Li2SrPbSb2 [P-3m1, trigonal] by PBEsol => frequency of the lowest Γ-point optical mode (negative values denote imaginary frequencies) 52.43 cm⁻¹, absorption edge at α = 10 μm⁻¹ 0.922 eV, power reflection coefficient at 589 nm 59.95 %, real refractive index (589 nm) 4.221, k at 589 nm 3.860, real refractive index (193 nm) 0.841
SrPdCl6 [R-3, rhombohedral] by PBEsol (remark: without LO-TO splitting) => highest optical phonon frequency at Γ 334 cm⁻¹
PdAu2Zn [P4mm] by r²SCAN-L (remark: doubtful: it includes the strain energy of another functional's geometry) => formation enthalpy -0.24 eV per atom
CuAuIn4 [P4/mmm] by optB88-vdW => formation enthalpy -0.11 eV per atom
BeZnSi2SbP3 [P1, triclinic] by PBEsol (remark: doubtful) => static dielectric constant κ 13.3
MgCdZnO3 [R3m, rhombohedral] by r²SCAN (remark: without LO-TO splitting) => highest optical phonon frequency at Γ 590 cm⁻¹
scheelite-type CaMoO4 [I41/a, tetragonal], +3% [110] uniaxial strain, lateral dimensions fixed by PBEsol (remark: without LO-TO splitting) => highest optical phonon frequency at Γ 872 cm⁻¹ [experimental value: unstrained CaMoO4 (I41/a): highest zone-centre phonon = 877 cm⁻¹ (Raman spectroscopy)]
MgLa2SiO6 [I4/m, tetragonal], biaxially strained by +1.2% in the (001) plane by r²SCAN+D3(BJ)-ATM => calculated min. direct gap 4.209 eV
ZnLaPtAu [R3m, rhombohedral] by PET-MAD-S 1.6 (machine-learned potential) => cell volume per atom 21.3 A^3/atom
GeSi4 [R-3m, rhombohedral] by PBEsol (remark: without LO-TO splitting) => highest optical phonon frequency at Γ 497 cm⁻¹
Cd2HgSe3 [Cc, monoclinic], biaxially strained by +1.5% in the (001) plane by PBEsol => strain-induced change in total energy 3.159 meV per atom, mean in-plane stress (negative in compression) 1.217 GPa
NiCu3Ag2 [P-3m1, trigonal], +2% strain applied along the [0001] axis by r²SCAN => frequency of the lowest Γ-point optical mode (negative values denote imaginary frequencies) 43.66 cm⁻¹
tetragonal LaNbO4, -1.5% strain applied along the [001] axis by r²SCAN => strain-induced change in total energy 1.344 meV per atom, uniaxial tensile stress (negative in compression) -2.033 GPa
SrCaBr2 [R-3m, rhombohedral] by PET-MAD-S 1.6 (machine-learned potential) => Voigt–Reuss–Hill shear modulus 7.01 GPa, Young's modulus E in the Hill approximation 18.27 GPa, elastic stiffness c11 23.64 GPa, elastic stiffness c12 7.08 GPa, elastic stiffness c13 14.12 GPa, elastic stiffness c33 23.50 GPa
MgMoN2 [P63/mmc, hexagonal], under biaxial strain of +2.4% in the (11-20) plane, other dimensions fixed by r²SCAN => calculated VBM–CBM gap 0.84 eV
Ga3AlN3P [R3m, rhombohedral], biaxially strained by +2% in the (0001) plane by HSE06 => calculated min. direct gap 0.996 eV